{"compound": "caesium oxide", "space_group": "Pnnm, #58", "system": "(001) facet, 6.3 Å thick", "method": "DFT-PBEsol", "mean distance to the closest neighbouring atom [Å]": 2.698, "slab thickness d between the centres of the outermost atoms [Å]": 4.576, "shortest interatomic distance [Å]": 2.644}
{"compound": "antifluorite magnesium germanide", "system": "(111) facet, 14.7 Å thick", "method": "HSE06@PBE", "electron affinity χ [eV]": 2.62}
{"compound": "ScTa2NbRe2", "space_group": "Cm", "method": "RPBE", "remark": "doubtful: it includes the strain energy of another functional's geometry", "enthalpy of formation [eV atom⁻¹]": -0.17}
{"compound": "vanadium monoxide", "space_group": "I4/mmm, #139", "system": "Fe substituting for vanadium, 1 out of 16", "method": "DFT-PBE", "substitution energy [eV]": 1.14}
{"compound": "CoWP", "space_group": "Pnma", "system": "(010) surface, 3.7 Å film", "method": "BLYP", "average DOS within approximately ±0.2 eV of the Fermi level [states/eV per atom]": 0.955}
{"compound": "B2 IrAl", "space_group": "Pm-3m", "method": "DFT-PBE", "remark": "doubtful: it includes the strain energy of another functional's geometry", "enthalpy of formation [eV atom⁻¹]": -0.88, "measured": "formation enthalpy -185 kJ/mol, or -0.961 eV per atom (give or take 0.018, by direct synthesis calorimetry)"}
{"compound": "ordered Bi2Te2.5S0.5", "system": "free-standing 2D crystal", "method": "DFT-r2SCAN", "remark": "doubtful", "ionization energy [eV]": 5.62}
{"compound": "indium arsenide", "system": "thin film exposing the (110) face, ca. 11 Å thick, outermost arsenic exchanged for nitrogen", "method": "DFT-PBEsol", "vacuum work function [eV]": 4.59}
{"compound": "Mg5ZnO6", "space_group": "Cmmm, #65", "system": "neutral Mg vacancy (site 3 of 3), 24-atom supercell", "method": "PBE0", "remark": "doubtful: the moment doesn't fit the electron count, so bands are partly filled on this k-mesh", "calculated largest gap near EF [eV]": 4.405, "calculated E_LUMO − E_HOMO [eV]": 0.000, "net spin magnetic moment per cell [μB]": 1.25, "highest spin moment of any atom [μB]": 0.255}
{"compound": "AgGaAsBr", "space_group": "Cc, #9", "system": "(010) facet, 4.2 Å thick", "method": "DFT-PBEsol", "mean distance to the closest neighbouring atom [Å]": 2.440, "slab thickness d between the centres of the outermost atoms [Å]": 2.708, "shortest interatomic distance [Å]": 2.387}
{"compound": "InAlPSb", "space_group": "P3m1", "system": "Pb substituting for In, 1 in 9", "method": "DFT-r2SCAN", "substitution energy [eV]": 1.37}
{"compound": "SnGe5", "space_group": "P3m1, #156", "system": "(11-20) facet, H-passivated thin film, t = 6.3 Å", "method": "DFT-PBE", "z_max − z_min of the non-H nuclei in the slab [Å]": 4.355, "shortest distance between non-H atoms [Å]": 2.476}